We ran DFT (PBEsol) on rhombohedral Ba2AuCu (R3m) and found that its incompressibility is 19 GPa.
We ran MACE-MPA-0+D3(BJ) (machine-learned potential) on trigonal YSiTe3 (P-31m) and found that its incompressibility is 19 GPa.
When HfFeNi4 (R3m) is calculated with DFT (r2SCAN), the incompressibility is 192 GPa.
Experimentally, TiCo (Pm-3m) has a bulk modulus of 154 GPa. We ran DFT (PBEsol) on orthorhombic TiCo (Cmcm) and found that its incompressibility is 192 GPa.
We ran PET-MAD-S 1.6+D3(BJ) (machine-learned potential) on monoclinic ordered MoSe1.25Te0.75 (Cm) and found that its incompressibility is 42 GPa.
When trigonal Fe2Ga3 (P-3m1) is calculated with MACE-MPA-0 (machine-learned potential), the incompressibility is 108 GPa.
When orthorhombic FeCo5Ga6 (Immm) is calculated with MACE-MPA-0 (machine-learned potential), the incompressibility is 170 GPa.
When monoclinic Al6P5As (C2) is calculated with PET-OMAD-S (machine-learned potential), the incompressibility is 80 GPa.
We ran DFT (r2SCAN) on orthorhombic Pd2AuCu2 (Cmcm) and found that its incompressibility is 169 GPa.
We ran DFT (PBEsol) on tetragonal W3Cr2 (P4/mmm) and found that its incompressibility is 304 GPa.
We ran DFT (r2SCAN) on tetragonal LaYMg2Cd4 (P4/mmm) and found that its incompressibility is 56 GPa.
We ran MEAM (force field) on Fe3Pt (I4/mmm) and found that its incompressibility is 202 GPa.
We ran DFT (r2SCAN) on orthorhombic InAl2NP2 (Imm2) and found that its incompressibility is 103 GPa.
We ran DFT (PBEsol) on orthorhombic BaIr2In5 (Immm) and found that its incompressibility is 68 GPa.
We ran hybrid DFT (HSE06) on orthorhombic Nb2Ru2CN (Imma) and found that its incompressibility is 313 GPa.
We ran DFT (PBEsol) on monoclinic K2Li2RhO4 (C2/m) and found that its incompressibility is 79 GPa.